DFT results

tetragonal K2Li2SeTe [P4mm], -1.2% uniaxial strain along [110] / HISS (remark: without LO-TO splitting) / ω_max(Γ): 357 cm-1
trigonal Ca2Ni3 [P-3m1], on the lattice of Sr2Ni3 / HSE06 (remark: without LO-TO splitting) / ω_max(Γ): 255 cm-1
NbZn2 [Immm], on the lattice of NbPd2 / r2SCAN (remark: without LO-TO splitting) / ω_max(Γ): 216 cm-1
Li4PbSb2 [R-3m] / PET-MAD-S 1.6 (machine-learned potential) (remark: without LO-TO splitting) / ω_max(Γ): 323 cm-1
trigonal ordered GaTe0.25S0.75 [P3m1] / PET-MAD-S 1.6+D3(BJ) (machine-learned potential) (remark: without LO-TO splitting) / ω_max(Γ): 344 cm-1
monoclinic GaAlInB2N5 [Cm] / r2SCAN (remark: without LO-TO splitting) / ω_max(Γ): 997 cm-1
cubic AuIn2 [Fm-3m], +1.5% uniaxial strain along [110] / optB88-vdW (remark: without LO-TO splitting) / ω_max(Γ): 118 cm-1
Cu3Au-type Mn3Ge, +2% biaxial strain in the (001) plane / PBEsol (remark: without LO-TO splitting) / ω_max(Γ): 306 cm-1
cubic Hf4O [Pm-3m] / PBEsol (remark: without LO-TO splitting) / ω_max(Γ): 467 cm-1
hexagonal SrAg5 [P6/mmm], -1.5% biaxial strain in the (11-20) plane / CHGNet 0.3.0 (machine-learned potential) (remark: without LO-TO splitting) / ω_max(Γ): 173 cm-1
spinel Ni2GeO4, at 16 GPa / PBEsol (remark: without LO-TO splitting) / ω_max(Γ): 749 cm-1
tetragonal Y3LiAl2 [P4/mmm], on the lattice of Sc3LiAl2 / PET-MAD-S 1.6 (machine-learned potential) (remark: without LO-TO splitting) / ω_max(Γ): 400 cm-1
tetragonal CsIn4I5 [I4/m] / SevenNet-l3i5 (machine-learned potential) (remark: without LO-TO splitting) / ω_max(Γ): 100 cm-1
trigonal Mg2HgZnSe4 [P3m1] / r2SCAN (remark: without LO-TO splitting) / ω_max(Γ): 317 cm-1
orthorhombic Rb2PdF3Cl [Amm2], +6.75% shear strain between [001] and [010] / SevenNet-l3i5 (machine-learned potential) (remark: without LO-TO splitting) / ω_max(Γ): 464 cm-1
tetragonal MgAg2SnS4 [P-42m], -1% biaxial strain in the (001) plane / PBEsol (remark: without LO-TO splitting) / ω_max(Γ): 348 cm-1
Ruddlesden-Popper Sr2TiO4, +3.6% shear strain between [110] and [001] / r²SCAN+D3(BJ)-ATM (remark: without LO-TO splitting) / ω_max(Γ): 569 cm-1 [measured: unstrained Sr2TiO4 (I4/mmm): highest zone-centre phonon 578 cm⁻¹ (powder, Raman)]
trigonal MgZn5Te6 [P3m1], -1.6% biaxial strain in the (10-10) plane / PBEsol (remark: without LO-TO splitting) / ω_max(Γ): 296 cm-1
GeSi3 [R3m] / GFN1-xTB (tight binding) (remark: without LO-TO splitting) / ω_max(Γ): 438 cm-1 [measured: Si0.75Ge0.25 (diamond-type random alloy, Fd-3m): highest zone-centre phonon 502 cm⁻¹ (film, 300 K, Raman scattering)]
Hf2TiSe4Te2 [P3m1], +6.75% shear strain between [11-20] and [0001] / r²SCAN+D3(BJ) (remark: without LO-TO splitting) / ω_max(Γ): 286 cm-1
orthorhombic HfPdGeSi [Pmn2_1], on the lattice of TiPdGeSi / PET-MAD-S 1.6 (machine-learned potential) (remark: without LO-TO splitting) / ω_max(Γ): 386 cm-1
tetragonal MgYSn2 [P4/mmm], +0.75% shear strain between [001] and [110] / PBEsol (remark: without LO-TO splitting) / ω_max(Γ): 211 cm-1
Pb2SnSSe2 [P-3m1], +1% biaxial strain in the (10-10) plane / PET-MAD-S 1.6 (machine-learned potential) (remark: without LO-TO splitting) / ω_max(Γ): 190 cm-1
monoclinic K2CaMg2Te4 [C2/m] / r2SCAN (remark: without LO-TO splitting) / ω_max(Γ): 300 cm-1